Computed values

1. tetragonal NbAg [P4/mmm], biaxially strained by +1.5% in the (001) plane: DFT (PBEsol) lattice constant a 2.783 Å, c lattice constant 4.380 Å, density 9.824 g/cc, average nearest-neighbor distance 2.783 Å, smallest first-neighbour distance of silver 2.783 Å, maximum first-shell bond length around silver 2.945 Å
2. trigonal Ta₃VSe₈ [P3m1]: PBE+D3(BJ) density 8.271 g/cc, average nearest-neighbor distance 2.568 Å, lattice constant a 3.402 Å, c lattice constant 24.55 Å, average nearest-neighbor distance at the 6-coordinate Ta site 2.590 Å
3. rhombohedral Mg₄SnO₅ [R3̄m]: MACE-MPA-0 (machine-learned potential) (remark: without LO-TO splitting) ω_max(Γ) 578 cm-1
4. rhombohedral Hf₄CN₃ [R3̄m]: DFT (PBEsol) average volume per atom 12 Å³ per atom
5. NaMgP [P63mc], +2.25% biaxial strain in the (0001) plane: DFT (LDA) E_strained − E_unstrained 8.855 meV atom⁻¹, mean in-plane normal stress in the tension-positive convention 2.724 GPa
6. Sr2TiSnO6 [P4/mmm], +3.38% shear strain between [001] and [100]: DFT (PBEsol) (remark: doubtful) hole effective mass (harmonic mean over directions) 1.112 m_e
7. tetragonal HgF₂ [P4₂/mnm]: mBJ calculated VBM–CBM gap 3.4 eV
8. cubic ordered Ga₀.₅Al₀.₅Ru [Fm3̄m]: DFT (r2SCAN) average volume per atom 13 Å³ per atom
9. Sr4RhSbO8 [C2/m], +1.5% uniaxial strain along [010]: r2SCAN+D3(BJ) calculated direct band gap 1.083 eV
10. MoSSe, sheet: DFT (r2SCAN) (remark: doubtful) CBM depth below vacuum 4.4 eV
11. rhombohedral LiSbTe₂ [R3̄m], ε_biax = -3% in the (0001) plane, all other strains zero: HSE06@PBE calculated VBM–CBM gap 0.9 eV
12. tetragonal ordered CdSe₀.₅Te₀.₅ [P4̄m2]: PET-OMAD-S+D3(BJ) (machine-learned potential) average volume per atom 30 Å³ per atom
13. Zr₂AlN MAX phase, biaxially strained by -2% in the (0001) plane: PET-MAD-S 1.6 (machine-learned potential) E_strained − E_unstrained 11.94 meV atom⁻¹, mean in-plane normal stress in the tension-positive convention -5.840 GPa
14. tetragonal CrNi₃Tl₂Se₄ [P4̄m2], uniaxial strain ∥ [001]: +1%, transverse dimensions constant: DFT (PBE) magnetic moment 0.2 Bohr magnetons per atom
15. zinc-blende CdSe, -0.5% strain applied along the [110] axis: DFT (PBE) average volume per atom 30 Å³ per atom; vs experimental value: unstrained CdSe (P63mc): volume 28.05 Å³/atom (diffraction)
16. trigonal Cd₂ZnBr₆ [P3̄m1], using the Cd₂ZnCl₆ cell parameters: HSE06@PBE calculated VBM–CBM gap 3.9 eV
17. rhombohedral InF₃ [R3̄c]: DFT (r2SCAN) (remark: doubtful: two programs disagree under PBEsol) hole effective mass (harmonic mean over directions) 3.042 m_e
18. trigonal CuInSe₂ [P3m1], biaxially strained by -1% in the (0001) plane: DFT (PBEsol) ε⊥ (normal to the (0001) plane) 0.676 %
19. CoFe [R-3m], at 7.5 GPa: MEAM (force field) relative enthalpy ΔH (vs. CsCl-type) -30.63 meV atom⁻¹
20. cubic LiCrRu₂ [Fm3̄m], biaxially strained by +1% in the (001) plane: DFT (PBE) density 8.690 g/cc, average nearest-neighbor distance 2.531 Å, smallest first-neighbour distance of chromium 2.531 Å, maximum first-shell bond length around chromium 2.531 Å, ε⊥ (normal to the (001) plane) -1.044 %
21. antiperovskite Y3TlC [Pm-3m]: SCAN average volume per atom 23 Å³ per atom
22. monoclinic SbBN₂ [C2/m], biaxially strained by -2.4% in the (100) plane: rVV10 average volume per atom 14 Å³ per atom
23. orthorhombic MnNiF₄ [Cmmm]: hybrid DFT (HSE06) highest spin magnetic moment among all atomic sites 4.619 Bohr magnetons
24. tetragonal Ti₂CoCu [P4/mmm]: PET-OMat-S (machine-learned potential) average volume per atom 14 Å³ per atom